* KNiSbBr2Cl4 (C2): r²SCAN (remark: doubtful) mean electron mass 4.33 m_e
* trigonal Ga$_{2}$SiGeO$_{6}$ (#157), at 9 GPa: mBEEF mean electron mass 0.36 m_e
* orthorhombic Fe$_{3}$MnPtNi$_{7}$ (#47): SevenNet-0 (machine-learned potential) (remark: without LO-TO splitting) top optical phonon 272 cm-1
* tetragonal La$_{2}$CdZnSb$_{2}$O$_{2}$ (#115): MACE-MPA-0 (machine-learned potential) lowest optical phonon at the zone centre (negative if imaginary) 47.69 cm⁻¹
* tetragonal CuScS$_{2}$ (#115), on the lattice of CuInS2: r²SCAN median energy of the optical transitions 4.159 eV
* RbZn2I5 (C2): HSE06 mean electron mass 0.36 m_e
* ZnTlGaSe2Te2 (C2): HSE06 calculated smallest direct gap 1.052 eV, hole mass (harmonic mean over directions) 0.220 m_e
* monoclinic Ti$_{4}$NbMo$_{3}$Fe$_{4}$ (#10), at 16 GPa: r²SCAN density of states within about 0.4 eV of the Fermi level 0.902 states/eV per atom
* hexagonal SiSn (#186): r²SCAN (remark: without LO-TO splitting) top optical phonon 349 cm-1
* ZrSn2S3Se3 (R3): HSE06 calculated band gap 1.1 eV
* rhombohedral Cr$_{5}$Ga$_{2}$C$_{3}$ (#166), at 12 GPa: r²SCAN lattice constant a 2.818 Å, lattice constant c 43.56 Å, density 7.243 g/cm³, mean distance to the nearest neighbour 2.062 Å, shortest distance from C to its first shell of neighbours 1.913 Å, longest distance from C to its first shell of neighbours 2.024 Å
* cubic Mn$_{4}$FeRu$_{3}$Ni$_{4}$Al$_{4}$ (#215): r²SCAN energy of formation -0.4 eV/atom
* tetragonal Pb$_{4}$SnS$_{4}$Te (#107): r²SCAN lattice constant a 4.250 Å, lattice constant c 31.95 Å, density 6.924 g/cm³, mean distance to the nearest neighbour 2.832 Å, shortest distance from Te to its first shell of neighbours 3.148 Å, longest distance from Te to its first shell of neighbours 3.206 Å
* α-germanium monosulfide, +1.8% shear strain between [010] and [001]: HSE06 onset of strong absorption (10 per μm) 2.570 eV, reflectance at 589 nm 32.84 %, refractive index at 589 nm 3.684, refractive index at 193 nm 2.108, extinction coefficient at 193 nm 2.749; vs experiment: unstrained GeS (Pnma): refractive index = 3.267 (at 589 nm)
* hexagonal TiMo$_{2}$AlC$_{2}$ (#194): r²SCAN density of states within about 0.4 eV of the Fermi level 0.429 states/eV per atom, shear modulus (Hill average) 140.6 GPa, Young's modulus (Hill average) 351.2 GPa, elastic constant C11 410.5 GPa, elastic constant C12 158.8 GPa, elastic constant C13 141.7 GPa
* hexagonal KCoO$_{2}$ (#194): PBEsol volume 11 Å³/atom; vs experiment: KCoO2 (P4/nmm): volume = 14.36 Å³/atom (diffraction)
* hexagonal Ga$_{2}$Se$_{3}$ (digallium triselenide) (#169), +0.5% biaxial strain in the (10-10) plane: PBEsol calculated band gap 0.9 eV; vs experiment: unstrained Ga2Se3 (phase not stated): band gap = 2.0 eV
* tetragonal PtCu$_{3}$ (#129), -2.4% biaxial strain in the (001) plane: PBEsol volume 12 Å³/atom
* monoclinic HfZrW$_{2}$C$_{2}$N$_{2}$ (#12): rev-vdW-DF2 density of states within about 0.4 eV of the Fermi level 0.420 states/eV per atom
* Ta2NbMo3 (I4/mmm), -2.25% biaxial strain in the (001) plane, other dimensions held: MACE-MPA-0 (machine-learned potential) energy relative to the unstrained cell 36.37 meV/atom, mean in-plane stress, positive in tension -16.12 GPa
* NiPtBi3 (P21/m): SG4 density of states within about 0.2 eV of the Fermi level 0.516 states/eV per atom
* rhombohedral Ba$_{3}$Bi$_{4}$O$_{9}$ (#155): MACE-MPA-0 (machine-learned potential) energy of formation -1.9 eV/atom
* tetragonal BeGa$_{2}$Te$_{4}$ (#82): RS-DDH calculated band gap 1.5 eV
* orthorhombic As$_{2}$TeO$_{6}$ (#64): MACE-MPA-0+D3(BJ) (machine-learned potential) lowest optical phonon at the zone centre (negative if imaginary) -102.0 cm⁻¹
* hexagonal LaMgGa (#194): HISS density of states within about 0.2 eV of the Fermi level 0.321 states/eV per atom
* SbInO3 (Pnma), +2.4% shear strain between [010] and [001]: GW (G0W0 from r²SCAN) calculated band gap 2.9 eV
* Mg2CdCl6 (C2/m): rev-vdW-DF2 energy of formation -1.8 eV/atom
* trigonal VSeTe (#156): LDA (remark: doubtful) volume 21 Å³/atom
* triclinic C$_{7}$H$_{6}$N$_{4}$Se$_{3}$ (#2): HSE12s mean electron mass 1.60 m_e
* hexagonal BaRh$_{3}$Sn$_{2}$ (#191), -1% biaxial strain in the (11-20) plane: HSE06 (remark: doubtful) energy relative to the unstrained cell 3.188 meV/atom
* monoclinic C$_{6}$H$_{8}$N$_{2}$S$_{2}$ (#14), at 4.5 GPa: r²SCAN+D3(BJ)-ATM volume 9 Å³/atom
* orthorhombic Ag$_{3}$Cu$_{3}$Ga$_{2}$ (#47), on the lattice of Pd3Cu3Ga2: PBEsol bulk modulus 190 GPa